1. infinite-layer SrFeO2: r²SCAN linear response, Monte Carlo Néel temperature from linear-response theory 431 K; vs observed: Néel temperature 473 K (by neutron diffraction and Mössbauer spectroscopy, on a powder)
2. Ra2TeF2 (P4/mmm): r²SCANh computed smallest direct gap 2.79 eV, ρ_calc 6.99 g cm⁻³, E_compound − E_competing phases 38 meV/atom
3. Cr2O5 (Pmmn): r²SCAN+U volume per atom 13.2 Å3/atom
4. TiVBr6 (No. 84): a test of r²SCAN+U+rVV10's magnetic order (no splitting calculated) HSE06 mean altermagnetic band splitting 0.000 eV
5. RaBa2Mn2O8 (R-3m): GGA-PBEsol E_form -2.36 eV per atom
6. MnNi2 (No. 139): r²SCAN+rVV10 volume per atom 11.2 Å3/atom
7. CsV2O5 (Pna21): r²SCAN+U volume per atom 15.7 Å3/atom; vs observed: CsV2O5 (P21/c): volume 16.89 Å³/atom (diffraction)
8. GaAsTe (No. 4): rev-vdW-DF2 E_form -0.16 eV per atom
9. Rb2Mn3S4 (Ibam): GGA-PBE ρ_calc 3.22 g cm⁻³, E_coh 3.61 eV per atom; vs observed: density 3.42 g/cm³ (orthorhombic, Cs2Mn3S4 type, single crystal, X-ray)
10. YScB8 (No. 127): r²SCAN magnetic moment per atom 0.00 μB/atom
11. Zr2IBr3 (No. 6): HSE computed Eg 0.13 eV
12. Zr4RuB2As (No. 140): r²SCAN (remark: the magnetic order is undecided) largest atom-resolved magnetic moment 0.37 μB, saturation magnetization 0.00 T, magnitude of the spin polarisation P at the Fermi energy 0.0 %, energy change from FM to the most stable non-FM ordering -2.9 meV per magnetic atom
13. Ni7B3 (No. 186): GGA-PBE volume per atom 9.2 Å3/atom
14. CsMoF4 (P2/m): r²SCAN volume per atom 19.2 Å3/atom
15. Nd4Zn3Al (No. 229): r²SCAN E_form -0.34 eV per atom
16. SrPb3F8 (No. 166): PBE0 computed Eg 6.68 eV
17. Cs2CdTcCl6 (No. 225): r²SCAN volume per atom 29.3 Å3/atom
18. PaOF3 (No. 155): r²SCAN+rVV10 volume per atom 22.4 Å3/atom
19. Rh2VAl (No. 225): GGA-PBE magnetic moment per atom 0.41 μB/atom
20. Ce2In5Bi (No. 139): GGA-PBEsol log10 of the Kondo temperature TK in K 1.7, probability of the Ce 4f⁰ configuration (Kondo model) 2 %, 4f hybridization strength averaged over the 3 eV below the Fermi level 69 meV
21. LiFeCl3 (No. 38), transition: Curie: r²SCAN linear response, Monte Carlo Curie point from linear-response theory 56 K
22. Cs2RbMnF6 (No. 128): GGA-PBE E_form -2.70 eV per atom
23. Sr2HfTiO6 (No. 225): r²SCANh E_form -3.55 eV per atom
24. BaHgSn (No. 194): r²SCAN volume per atom 34.2 Å3/atom; vs observed: volume 33.17 Å³/atom (diffraction)
25. TlBa2NbO6 (No. 38): HSE volume per atom 15.4 Å3/atom
26. CaC2 (No. 36): r²SCAN computed smallest direct gap 3.57 eV
27. CsAg2Bi (No. 141): GGA-PBEsol ρ_calc 5.90 g cm⁻³, DOS at the Fermi level 0.04 per eV per atom
28. Rb2NiP2 (No. 63): r²SCAN shear modulus 14 GPa, Young's modulus of elasticity 34 GPa
29. CsTlAg2Te2 (P-3m1): r²SCAN ion-clamped dielectric constant (r²SCAN) 8.79
30. K5AuAs2 (No. 194): r²SCAN volume per atom 34.2 Å3/atom; vs observed: volume 34.15 Å³/atom (diffraction)
31. LaZr2Zn9 (No. 166): r²SCAN magnetic moment per atom 0.19 μB/atom
32. NiCoO(PO4) (C2/c): r²SCAN+rVV10 E_form -1.79 eV per atom